DFT results

Al5P2As2Sb (space group R3m) / PET-MAD-S 1.6 (machine-learned potential) (remark: without LO-TO splitting) / highest Γ-point phonon frequency 447 cm-1
tetragonal barium molybdate(VI), +0.75% biaxial strain in the (001) plane / r2SCAN / softest optical mode frequency at q = 0 (negative if unstable) 78.69 cm-1 / mean clamped-ion dielectric constant 3.364 / n_avg (long-wavelength limit, mean over directions) 1.834 / birefringence Δn (ne − no) -0.007
TlBiS₂ (thallium bismuth disulfide) (space group #160) / HSE06 / softest optical mode frequency at q = 0 (negative if unstable) 35.99 cm-1
Ba2SF2 (space group P-3m1) / r2SCAN / E_form -3.48 eV/atom
YPtAuAg (space group F222) / PBEsol / density of states within about 0.4 eV of the Fermi energy 0.383 states/eV per atom / maximum phonon frequency at Γ (simulation cell) 207.4 cm-1
intermetallic MgTiTa (space group #129) / WC / density of states within about 0.2 eV of the Fermi energy 0.952 states/eV per atom
magnesium cadmium zinc telluride (MgCdZnTe₃) (space group #186) / PBEsol / hole effective mass (harmonic mean over directions) 0.261 mₑ / Hill shear modulus 14.63 GPa / polycrystalline Young's modulus (Hill) 39.25 GPa / C11 61.46 GPa / C12 32.60 GPa
intermetallic ZrTiAg (space group #107) / MS-B86bl / density of states within about 0.2 eV of the Fermi energy 0.572 states/eV per atom / mean carrier speed at the Fermi energy 3.524 10⁵ m/s
intermetallic ScFe₂In (space group #225) / LDA (remark: doubtful) / polycrystalline longitudinal sound velocity 5.508 km s⁻¹ / aggregate shear-wave velocity VS 2.829 km s⁻¹ / Debye temperature from elastic constants 390.6 K
2H-aluminum monophosphide, +1.6% biaxial strain in the (0001) plane / PBEsol / softest optical mode frequency at q = 0 (negative if unstable) 101.0 cm-1 / lattice thermal conductivity (κxx + κyy + κzz)/3 at 300 K 73.03 W/m-K / lattice contribution to the thermal conductivity normal to the c axis at 300 K 73.73 W/m-K / lattice thermal conductivity κL along c at 300 K 71.62 W/m-K / isotopically pure lattice thermal conductivity κ_pure at 300 K, averaged over x, y and z 73.03 W/m-K; vs experiment: unstrained AlP (F-43m): thermal conductivity = 0.9 W/(cm K) (300 K); unstrained AlP (zincblende, F-43m): thermal conductivity = 0.9 W/(cm K)
intermetallic Zr₃In (space group #194) / LDA / E_form -0.29 eV/atom
intermetallic MoCo₃ (space group #221) / PBEsol (remark: without LO-TO splitting) / highest Γ-point phonon frequency 251 cm-1
alpha-quartz silicon(IV) oxide / PET-OMAD-S (machine-learned potential) (remark: without LO-TO splitting) / highest Γ-point phonon frequency 1124 cm-1; vs experiment: highest zone-centre phonon = 1157 cm⁻¹ (1.5 K, infrared reflectivity fit)
CuNbO3 (space group C2/m), +1.5% biaxial strain in the (100) plane / r2SCAN / calculated direct gap Eg,dir 1.262 eV; vs experiment: unstrained CuNbO3 (C2/m): smallest direct gap = 2.09 eV (powder, diffuse reflectance)
intermetallic FePt₂ (space group #12) / HSEsol / total magnetic moment per atom 1.29 μB/atom
Mo₄STe₇ (space group #156), -2% uniaxial strain along [0001] / r²SCAN+rVV10 / average strain perpendicular to the loading direction 0.158 %
MgCN₂ (magnesium carbodiimide) (space group #166), -1% biaxial strain in the (11-20) plane / PBE0 / calculated bandgap 5.83 eV
L12 Ag₃Mg / r2SCAN / V/N 17.5 A^3/atom; vs experiment: volume = 17.34 Å³/atom (diffraction)
Mo4Ru (space group I4/m) / HSE06 (remark: doubtful: it includes the strain energy of another functional's geometry) / E_form 0.11 eV/atom
lanthanum tin sulfide (La₄SnS₃) (space group #139) / PET-OMat-S (machine-learned potential) / Hill shear modulus 34.36 GPa / polycrystalline Young's modulus (Hill) 87.86 GPa / C11 151.3 GPa / C12 20.57 GPa / C13 21.43 GPa / C33 166.0 GPa
intermetallic NiIr₃Co₄ (space group #21) / PET-OMat-S (machine-learned potential) / incompressibility 188 GPa
AlIn₂GaTe₂SeS (space group #8) / OFR2 (remark: doubtful: it includes the strain energy of another functional's geometry) / ΔE_mix vs. Cm In₃GaTe₂SeS and Cm Al₃GaTe₂SeS 4.204 meV per atom
CaGeO3 perovskite (space group Pnma) / r²SCAN+D3(BJ) / softest optical mode frequency at q = 0 (negative if unstable) 151.8 cm-1 / mean clamped-ion dielectric constant 4.046 / n_avg (long-wavelength limit, mean over directions) 2.011
Be4Zn4S7Se (space group P3m1) / PBEsol / calculated direct gap Eg,dir 2.913 eV
In2TaAsO8 (space group Cmmm), on the lattice of Ga2TaAsO8 / r2SCAN / average nearest-neighbour interatomic distance 1.839 Å / mean In-site bond distance (CN = 6) 2.035 Å
strontium copper oxide (SrCu₃O₄) (space group #123) / SevenNet-l3i5 (machine-learned potential) / V/N 13.8 A^3/atom
LaOsGe3 (space group I4mm) / PBEsol / density of states within about 0.2 eV of the Fermi energy 0.382 states/eV per atom / free-carrier plasma energy averaged over all directions 3.770 eV / basal-plane Drude plasma energy ħω_p 3.305 eV / intraband plasma frequency ωp (E ∥ c) 4.560 eV / bulk resistivity × MFP, directional mean 18.97 10⁻¹⁶ Ω m² / ρλ perpendicular to the c-axis 24.43 10⁻¹⁶ Ω m²
Cs4H4TeS3 (space group Cm), on the lattice of Rb4H4TeS3 / MACE-MPA-0+D3(BJ) (machine-learned potential) / softest optical mode frequency at q = 0 (negative if unstable) -267.6 cm-1
RbKCl₂F₂ (space group #63) / r²SCAN+rVV10 / E_form -2.06 eV/atom
intermetallic Cd₂Zn (space group #12) / WC / density of states within about 0.2 eV of the Fermi energy 0.303 states/eV per atom
intermetallic RuZn₂Al₆ (space group #189) / TM / V/N 15.0 A^3/atom
intermetallic Mo₂Cr₃Fe (space group #166), at 12 GPa / MS-B86bl / density of states within about 0.2 eV of the Fermi energy 1.267 states/eV per atom